Task: estimate the r2SCAN with spin–orbit coupling result for As2Ga2O7Rb2 in No. 164.
Answer: r²SCAN energy gap with spin-orbit interaction 4.66 eV

Q: What does r2SCAN with spin–orbit coupling give for CsPS5Zr in No. 2?
A: The r²SCAN energy gap with spin-orbit interaction is 2.09 eV.

Q: What does r2SCAN with spin–orbit coupling give for Fr2AgSbI6 in Fm-3m?
A: The r²SCAN energy gap with spin-orbit interaction is 0.48 eV.

Task: estimate the r2SCAN with spin–orbit coupling result for KNaPa2O6 in R3.
Answer: r²SCAN energy gap with spin-orbit interaction 2.83 eV

Task: estimate the r2SCAN with spin–orbit coupling result for F2HgO6S2 in No. 147.
Answer: r²SCAN energy gap with spin-orbit interaction 3.51 eV

Q: What does r2SCAN with spin–orbit coupling give for Cs2TlPCl6 in Fm-3m?
A: The r²SCAN energy gap with spin-orbit interaction is 0.69 eV.

Q: What does r2SCAN with spin–orbit coupling give for ClCs2F6Ta in No. 12?
A: The r²SCAN energy gap with spin-orbit interaction is 3.53 eV.

Q: What does r2SCAN with spin–orbit coupling give for C11H12Cl2N2OS in No. 2?
A: The r²SCAN energy gap with spin-orbit interaction is 3.26 eV.

Q: What does r2SCAN with spin–orbit coupling give for silver monofluoride in No. 187?
A: The r²SCAN energy gap with spin-orbit interaction is 0.06 eV.
As measured, AgF (phase not stated) has a band gap of 2.8 eV (single crystal, indirect).

Q: What does r2SCAN with spin–orbit coupling give for lithium aluminum nitride in No. 206?
A: The r²SCAN energy gap with spin-orbit interaction is 3.57 eV.
When it is measured, the band gap is 4.4 eV (direct).

Task: estimate the r2SCAN with spin–orbit coupling result for B3O9RbZn4 in No. 13.
Answer: r²SCAN energy gap with spin-orbit interaction 3.44 eV

Task: estimate the r2SCAN with spin–orbit coupling result for KRbS2SeSi in No. 12.
Answer: r²SCAN energy gap with spin-orbit interaction 2.80 eV

Task: estimate the r2SCAN with spin–orbit coupling result for BaGeMgS4 in No. 43.
Answer: r²SCAN energy gap with spin-orbit interaction 3.14 eV

Task: estimate the r2SCAN with spin–orbit coupling result for Ba2Ce3O8 in No. 12.
Answer: r²SCAN energy gap with spin-orbit interaction 2.56 eV

Task: estimate the r2SCAN with spin–orbit coupling result for BaGeSe4Zn in No. 40.
Answer: r²SCAN energy gap with spin-orbit interaction 1.72 eV
Measurements on it find a band gap of 2.46 eV (powder).

Task: estimate the r2SCAN with spin–orbit coupling result for Br2CaClRb in No. 127.
Answer: r²SCAN energy gap with spin-orbit interaction 5.30 eV

Task: estimate the r2SCAN with spin–orbit coupling result for Cl6MgRbSc in No. 163.
Answer: r²SCAN energy gap with spin-orbit interaction 4.60 eV

Q: What does r2SCAN with spin–orbit coupling give for BBe2FO3 in No. 167?
A: The r²SCAN energy gap with spin-orbit interaction is 6.87 eV.

Task: estimate the r2SCAN with spin–orbit coupling result for MnRuSbTi in No. 216.
Answer: r²SCAN energy gap with spin-orbit interaction 0.40 eV

Task: estimate the r2SCAN with spin–orbit coupling result for B9HgRb2Se9 in No. 2.
Answer: r²SCAN energy gap with spin-orbit interaction 2.28 eV

Q: What does r2SCAN with spin–orbit coupling give for Y2RhSbO7 in Imma?
A: The r²SCAN energy gap with spin-orbit interaction is 1.36 eV.

Task: estimate the r2SCAN with spin–orbit coupling result for Bi2CsK3Zn in No. 194.
Answer: r²SCAN energy gap with spin-orbit interaction 0.60 eV

Task: estimate the r2SCAN with spin–orbit coupling result for Ba2S4Ti in No. 11.
Answer: r²SCAN energy gap with spin-orbit interaction 2.65 eV

Q: What does r2SCAN with spin–orbit coupling give for AsIn2LiO6 in No. 146?
A: The r²SCAN energy gap with spin-orbit interaction is 2.69 eV.